With GAM, we obtain for B6P3AsSb2 (space group P3m1) a volume of 14 Å^3/atom. Calculations on ScCo2Sn (space group Fm-3m) with HSE12s yield a density of electronic states g(E) within roughly 0.4 eV on either side of the Fermi level of 0.392 states/eV per atom, a spin polarisation near the Fermi level of -54.26 % and a largest local spin magnetic moment μ_spin of 1.825 Bohr magnetons. In experiments on ScCo2Sn (Fm-3m), the ordered moment is 0.55 μB (for Co, magnetization at 5 K). Calculations on SnSi5 (space group P-3m1) (lattice fixed to that of GeSi5) with DFT (r2SCAN) yield a density of electronic states g(E) within roughly 0.4 eV on either side of the Fermi level of 0.161 states/eV per atom. With DFT-PBEsol, we obtain for ErRhIn5 (space group P4/mmm) a theoretical density of 9.025 g/cm^3, a mean nearest-neighbour distance of 2.860 Å, a cell length a of 4.580 Å, a lattice parameter c of 7.406 Å and a mean Er-site bond distance (CN = 14) of 3.276 Å. When it is measured, a = 4.585, c = 7.377 Å (single crystal, single-crystal X-ray diffraction). Calculations on Pt4Ni5 (space group I4/m) with DFT (r2SCAN) yield a density of electronic states g(E) within roughly 0.2 eV on either side of the Fermi level of 0.749 states/eV per atom, a spin polarisation near the Fermi level of -59.05 % and a largest local spin magnetic moment μ_spin of 0.965 Bohr magnetons. With DFT (r2SCAN), we obtain for α-Ti (space group P6_3/mmc) (+4.5% shear deformation between [0001] and [11-20]) a mean nearest-neighbour distance of 2.821 Å, a shortest center-to-vertex distance in the Ti coordination polyhedron of 2.821 Å and a longest Ti–X distance (X = first-shell neighbor) of 2.935 Å. Calculations on CaLaBiZrO6 (space group R3) with DFT-PBEsol yield a photon energy at which the absorption coefficient reaches 10 μm⁻¹ of 3.856 eV, a 589 nm reflectivity of 17.16 %, a n(589 nm) of 2.415, an extinction coefficient at 589 nm of 0.000, a n(193 nm) of 2.061 and an extinction coefficient at 193 nm of 1.686. Calculations on 4H-GaSe (under uniaxial strain of +1.2% in the [1-100] direction) with HSE06+D3 yield a computed bandgap of 1.8 eV. In the lab, GaSe (P63mc) shows a band gap of 3.5 eV (film, 1 layer, 77 K, scanning tunnelling spectroscopy). With DFT (r2SCAN), we obtain for ordered Ba0.5Sr1.5Cd2Bi2S (space group Amm2) (at a pressure of 1.5 GPa) a longest Sr–X distance (X = first-shell neighbor) of 2.872 Å and a relative volume change of -3.456 %. With DFT (r2SCAN), we obtain for Ta7Ni (space group Pm-3) a bulk modulus of 205 GPa. With DFT (LDA), we obtain for rhombohedral KNbO3 (space group R3m) (+1.5% shear deformation between [11-20] and [1-100]) a computed bandgap of 1.6 eV. With DFT-PBEsol, we obtain for Ti4InCN2 (space group P-6m2) a volume of 12 Å^3/atom. Calculations on Al2TaC2 (space group C2/c) with vdW-DF-cx (remark: doubtful: it includes the strain energy of another functional's geometry) yield a formation energy of 0.0 eV per atom. Calculations on TaW2MoSe8 (space group Imm2) with r²SCAN+D3(BJ) yield a cell length a of 3.342 Å, a length of lattice vector b of 25.85 Å, a lattice parameter c of 5.791 Å, a theoretical density of 8.472 g/cm^3 and a mean nearest-neighbour distance of 2.540 Å. With DFT-PBEsol, we obtain for cubic TiLaO3 a lowest ω_opt(Γ) (< 0 if imaginary) of 73.00 1/cm. With MS-PBEl, we obtain for CuMoO4 (space group P4/nbm) a net magnetization of 0.2 Bohr magnetons per atom. With DFT-PBEsol, we obtain for URuGa5 (space group P4/mmm) (remark: not the ground state) a theoretical density of 9.327 g/cm^3, a mean nearest-neighbour distance of 2.639 Å, a cell length a of 4.285 Å, a lattice parameter c of 6.669 Å and a mean Ru-site bond distance (CN = 8) of 2.520 Å. When it is measured, c = 6.8 Å (HoGa5Co type). Calculations on InAl2Sb3 (space group Imm2) (+2.25% shear deformation between [010] and [100]) with DFT (r2SCAN) yield a lowest ω_opt(Γ) (< 0 if imaginary) of 52.66 1/cm. With rev-vdW-DF2, we obtain for Sc2CF2 (space group R-3m) (remark: without LO-TO splitting) a highest optical phonon frequency at Γ of 666 1/cm. Calculations on Co2CuAl (space group P4/mmm) with DFT-PBEsol (remark: without LO-TO splitting) yield a highest optical phonon frequency at Γ of 347 1/cm. With DFT (r2SCAN), we obtain for Th4N2Sb2SO (space group C222) (lattice fixed to that of Th4N2Bi2SO) a median energy of optical transitions of 3.138 eV. With SOGGA, we obtain for ZrFeH (space group Pmma) a net magnetization of 0.3 Bohr magnetons per atom. Calculations on Cu2Cr3TaS8 (space group R-3m) (↑↑↓) with HISS (remark: doubtful) yield a computed bandgap of 0.4 eV. With r²SCAN+D3(BJ), we obtain for BAsH5Br (space group Cmc2_1) (remark: doubtful: two programs disagree under rev-vdW-DF2) a me* of 0.90 m_0.